- O3-type NaCrO2: PBEsol (remark: not the ground state) theoretical density 4.375 g cm⁻³, average nearest-neighbor distance 2.093 Å, lattice parameter a 2.986 Å, unit-cell edge length c 15.78 Å, mean distance d_avg of the 3 nearest atoms from the O site 2.007 Å [observed: a = 2.972, c = 15.965 Å (O3-type layered, 300 K, hexagonal setting, synchrotron powder XRD)]
- CdInAlO4 [R3m], -1.5% uniaxial strain along [0001], other dimensions held: PBEsol (remark: without LO-TO splitting) highest optical phonon frequency at Γ 700 cm^-1
- BaSrRu2O6 [Amm2]: r²SCAN density of states within about 0.2 eV of the Fermi energy 0.597 states/eV per atom
- WTi3Si3Ge [Pm, no. 6], (001) plane strained biaxially by +1.2%: PBE volume 15.5 A^3/atom
- C [R-3m, no. 166], relaxed from R-3m polymorph 1: GFN1-xTB (tight binding) energy per atom referenced to the P63/mmc structure 0.56 meV/atom
- KLaTi2O6 [I-42m]: GW (G0W0@PBEsol) calculated smallest direct gap 3.497 eV
- Nb2AlN3 [C2/m, no. 12]: PBEsol volume 9.8 A^3/atom
- In2TeO [R-3m]: SevenNet-0 (machine-learned potential) E_f -0.46 eV per atom
- ordered W0.5Mo0.5Si2 [P2, no. 3], +1.5% strain applied along the [100] axis: PET-OMat-S+D3(BJ) (machine-learned potential) volume 13.2 A^3/atom
- K4Au6S5 [P31m, no. 157]: PET-OMat-S (machine-learned potential) E_f -0.67 eV per atom
- WMoS2Se2, sheet: PBE+rVV10L (remark: doubtful) electron affinity 3.74 eV
- VW2MoS8 [P-6m2, no. 187]: LDA (remark: doubtful: it includes the strain energy of another functional's geometry) E_f -1.11 eV per atom
- ordered Si1.5Ge0.5C [P3m1, no. 156]: PET-MAD-S 1.6 (machine-learned potential) E_f 0.08 eV per atom
- hexagonal CdSe: r²SCAN volume 28.9 A^3/atom [observed: volume 28.05 Å³/atom (diffraction)]
- AgCu2Sn [Amm2, no. 38], (100) plane strained biaxially by +0.75%: PBEsol lattice parameter a 4.331 Å, unit-cell edge length b 5.702 Å, unit-cell edge length c 10.03 Å, theoretical density 9.489 g cm⁻³, average nearest-neighbor distance 2.678 Å, minimum distance from Cu to its nearest neighbors 2.611 Å
- Sc2PBr2Cl [Pmmm, no. 47], (010) plane strained biaxially by +1%: PET-OMat-S (machine-learned potential) strain energy 2.246 meV/atom, mean biaxial stress (tension positive) 1.467 GPa
- GeSiO4 [I-4]: HSE06@PBE calculated smallest direct gap 6.430 eV
- BaFe6Ni3As5 [P63/mmc, no. 194]: PBE total magnetic moment per atom 0.00 μ_B/atom
- Co2PtSi6 [Immm, no. 71], in the Co2NiSi6 lattice: PBEsol average nearest-neighbor distance 2.267 Å, mean distance d_avg of the 8 nearest atoms from the Pt site 2.407 Å
- Pr3GaC [Pm-3m, no. 221]: PBE+D4+U total magnetic moment per atom 1.27 μ_B/atom
- α-B [R-3m, no. 166], (10-10) plane strained biaxially by -2.4%: PBEsol volume 6.9 A^3/atom [observed: unstrained B (R-3m): volume 7.32 Å³/atom (diffraction)]
- PbAlS2F [P4/mmm], +2.25% shear strain between [001] and [100]: PET-MAD-S 1.6 (machine-learned potential) strain energy 1.599 meV/atom, shear component of the stress tensor 1.304 GPa
- Fe5Co4Pd [P4/mmm, no. 123]: MACE-MPA-0 (machine-learned potential) arithmetic mean of the Voigt and Reuss shear moduli 81.31 GPa, E_Hill 213.7 GPa, elastic constant C11 264.5 GPa, elastic constant C12 138.8 GPa, elastic constant C13 170.1 GPa, elastic constant C33 236.7 GPa
- BaSrHf2O6 [P4/mmm, no. 123], +2% equibiaxial strain in (001), other strain components zero: PBE calculated bandgap energy 3.51 eV